compound	space group	case	method	result	expt.
SnSi5C6	Cm	uniaxial [001] strain of +0.75%	DFT-PBE	lattice parameter along the a axis 16.53 Å; lattice parameter b 3.164 Å; lattice constant c 5.249 Å; crystallographic density Dx 4.008 g/cm3; average distance from each atom to its closest neighbor 1.912 Å; minimum first-shell coordination distance d_min of C 1.839 Å	-
NbWMo	P3m1	(0001) biaxial strain, ε = -1%	DFT-PBEsol	lattice parameter along the a axis 4.439 Å; lattice constant c 2.792 Å; crystallographic density Dx 12.99 g/cm3; average distance from each atom to its closest neighbor 2.721 Å; minimum first-shell coordination distance d_min of Mo 2.720 Å; longest Mo bond length in the first coordination shell 2.792 Å	-
MgMnCo2Ag2	P21/m	-	DFT-PBEsol	lattice parameter along the a axis 5.321 Å; lattice parameter b 3.924 Å; lattice constant c 8.052 Å; crystallographic density Dx 8.226 g/cm3; average distance from each atom to its closest neighbor 2.473 Å; conventional unit cell angle β 97.45 degrees	-
AlTaO4	P-4m2	P = 4.5 GPa	DFT-PBEsol	lattice parameter along the a axis 3.369 Å; lattice constant c 5.051 Å; crystallographic density Dx 7.878 g/cm3; average distance from each atom to its closest neighbor 1.905 Å; mean bond length between the Al site and its 8 nearest neighbours 2.124 Å	AlTaO4 (alumotantite, Pbcn) at ambient pressure: density = 7.47 g/cm³
AgCrHfS4	P2/m	-	DFT-PBEsol	lattice parameter along the a axis 6.006 Å; lattice parameter b 3.535 Å; lattice constant c 6.355 Å; crystallographic density Dx 5.743 g/cm3; average distance from each atom to its closest neighbor 2.456 Å; conventional unit cell angle β 91.14 degrees	-
Sn3GeSi2N8	Pm	-3.6% biaxial strain in the (001) plane	DFT-PBEsol	lattice parameter along the a axis 7.696 Å; lattice parameter b 3.077 Å; lattice constant c 8.226 Å; crystallographic density Dx 5.602 g/cm3; average distance from each atom to its closest neighbor 1.854 Å; minimum first-shell coordination distance d_min of Sn 1.970 Å	-
KEuPt2As2	P-3m1	-	DFT-PBEsol	lattice parameter along the a axis 4.196 Å; lattice constant c 9.289 Å; crystallographic density Dx 8.572 g/cm3; average distance from each atom to its closest neighbor 2.726 Å	-
HfNi2Si2	I4/mmm	-2% uniaxial strain along [001]	DFT-PBEsol	lattice parameter along the a axis 3.742 Å; lattice constant c 9.412 Å; crystallographic density Dx 8.873 g/cm3; average distance from each atom to its closest neighbor 2.361 Å; minimum first-shell coordination distance d_min of Ni 2.231 Å; longest Ni bond length in the first coordination shell 2.231 Å	-
EuCo2NiSn2	P-62m	-	PBE+U	lattice parameter along the a axis 9.370 Å; lattice constant c 4.311 Å	-
Sc5Ga2N7	R-3m	-	DFT-PBE	lattice parameter along the a axis 3.166 Å; lattice constant c 53.35 Å; crystallographic density Dx 4.973 g/cm3; average distance from each atom to its closest neighbor 2.217 Å	-
CdZn3Se2Te2	Pm	-	DFT-r2SCAN	lattice parameter along the a axis 5.964 Å; lattice parameter b 4.226 Å; lattice constant c 8.552 Å; crystallographic density Dx 5.559 g/cm3; average distance from each atom to its closest neighbor 2.534 Å; conventional unit cell angle β 90.24 degrees	-
A15 Nb3Ge	Pm-3n	-	DFT-PBEsol	lattice parameter along the a axis 5.103 Å; crystallographic density Dx 8.782 g/cm3; average distance from each atom to its closest neighbor 2.627 Å	a = 5.174 Å (β-W, arc-melted, annealed), density = 8.47 g/cm³ (β-W type, X-ray density)
NiGa2O4	R3m	+1.5% uniaxial strain along [0001]	DFT-PBE	lattice parameter along the a axis 5.919 Å; lattice constant c 14.79 Å; crystallographic density Dx 5.821 g/cm3; average distance from each atom to its closest neighbor 1.962 Å; minimum first-shell coordination distance d_min of Ni 1.953 Å; longest Ni bond length in the first coordination shell 2.108 Å	-
Mg2CdHg2Te5	I-4m2	-	DFT (LDA)	lattice parameter along the a axis 4.562 Å; lattice constant c 31.78 Å; crystallographic density Dx 6.027 g/cm3; average distance from each atom to its closest neighbor 2.774 Å; minimum first-shell coordination distance d_min of Hg 2.794 Å; longest Hg bond length in the first coordination shell 2.797 Å	-
Zr2TiPtSi4	Pm	-1% biaxial strain in the (001) plane	DFT-r2SCAN	lattice parameter along the a axis 4.986 Å; lattice parameter b 3.679 Å; lattice constant c 7.267 Å; crystallographic density Dx 6.699 g/cm3; average distance from each atom to its closest neighbor 2.482 Å; minimum first-shell coordination distance d_min of Ti 2.654 Å	-
Ga4Al4N7As	Pm	uniaxial [100] strain of -0.8%	DFT-PBE	lattice parameter along the a axis 5.644 Å; lattice parameter b 3.255 Å; lattice constant c 10.98 Å; crystallographic density Dx 4.677 g/cm3; average distance from each atom to its closest neighbor 1.958 Å; minimum first-shell coordination distance d_min of N 1.864 Å	-
NaBiO2	R-3m	+3% biaxial strain in the (10-10) plane	DFT-PBE	lattice parameter along the a axis 3.525 Å; lattice constant c 17.72 Å; crystallographic density Dx 6.742 g/cm3; average distance from each atom to its closest neighbor 2.455 Å; minimum first-shell coordination distance d_min of Bi 2.432 Å; longest Bi bond length in the first coordination shell 2.464 Å	-
Sr2Cr3MnO8	P21	-	PBE+U	lattice parameter along the a axis 5.407 Å; lattice parameter b 9.759 Å; lattice constant c 7.615 Å; conventional unit cell angle β 95.00 degrees	-
olivine-type MgAl2S4	-	(010) biaxial strain, ε = +1.5%	DFT-PBEsol	lattice parameter along the a axis 12.67 Å; lattice parameter b 7.123 Å; lattice constant c 5.998 Å; crystallographic density Dx 2.534 g/cm3; average distance from each atom to its closest neighbor 2.328 Å; minimum first-shell coordination distance d_min of S 2.247 Å	MgAl2S4 (Pnma): a = 12.511, b = 7.22, c = 5.921 Å (diffraction, on the paper's own axes)
spinel CoCr2O4	Fd-3m	-	PBE+U	lattice parameter along the a axis 8.468 Å	a = 8.332 Å (powder)
TiIrPd2Si4	Pm	-	DFT-PBEsol	lattice parameter along the a axis 5.191 Å; lattice parameter b 3.872 Å; lattice constant c 6.149 Å; crystallographic density Dx 8.319 g/cm3; average distance from each atom to its closest neighbor 2.461 Å; conventional unit cell angle β 114.1 degrees	-
Pb3SnSe4	P4/mmm	-	DFT-PBE	lattice parameter along the a axis 4.363 Å; lattice constant c 12.39 Å; crystallographic density Dx 7.436 g/cm3; average distance from each atom to its closest neighbor 3.071 Å; minimum first-shell coordination distance d_min of Sn 3.047 Å; longest Sn bond length in the first coordination shell 3.085 Å	-
InGaSeTe	Ima2	+1.5% biaxial strain in the (001) plane	DFT-PBE	lattice parameter along the a axis 6.689 Å; lattice parameter b 8.569 Å; lattice constant c 8.296 Å; crystallographic density Dx 5.463 g/cm3; average distance from each atom to its closest neighbor 2.745 Å; minimum first-shell coordination distance d_min of Te 2.684 Å	-
MnCoPtNi	Pmm2	(100) biaxial strain, ε = +1%	DFT-PBEsol	lattice parameter along the a axis 2.627 Å; lattice parameter b 3.615 Å; lattice constant c 5.238 Å; crystallographic density Dx 12.27 g/cm3; average distance from each atom to its closest neighbor 2.494 Å; minimum first-shell coordination distance d_min of Ni 2.525 Å	-